Simulation summary

chalcopyrite AgAlTe₂, +1.5% biaxial strain in the (100) plane | GGA-PBEsol | volume: 30.1 Å³/atom; vs measured: unstrained AgAlTe2 (I-42d): volume 29.31 Å³/atom (diffraction)
Pt₃ZnSb₂ (Cmcm, #63) | HSE | volume: 19.3 Å³/atom
ordered Si₀.₅Ge₀.₂₅Sn₀.₂₅ (Pmm2, #25), +4.5% biaxial strain in the (001) plane | r²SCAN | volume: 25.3 Å³/atom
SrCuNi2F8 (Cmmm) | MACE-MPA-0 (machine-learned potential) | volume: 13.9 Å³/atom
Al₄NP₂Sb (P1, #1) | r²SCAN | volume: 20.2 Å³/atom
ilmenite-type ZnSnO₃, +1% uniaxial strain along [0001] | PET-OMat-S+D3(BJ) (machine-learned potential) | volume: 11.7 Å³/atom
La2Rh2PdSn3 (Amm2) | r²SCAN | volume: 23.6 Å³/atom
Nb3MoAl4 (Fmm2) | GGA-PBEsol | volume: 16.5 Å³/atom
Li₂GeTe₃ (Imm2, #44) | SCAN0 | volume: 29.8 Å³/atom
CuInSnTeSe₃ (P1, #1), +2.4% uniaxial strain along [010] | HSE | volume: 28.8 Å³/atom
Na₂SrBe₂F₈ (R3̄m, #166) | PET-MAD-S 1.6 (machine-learned potential) | volume: 11.4 Å³/atom
Pt8Cd (I4/mmm) | GGA-PBEsol | volume: 15.3 Å³/atom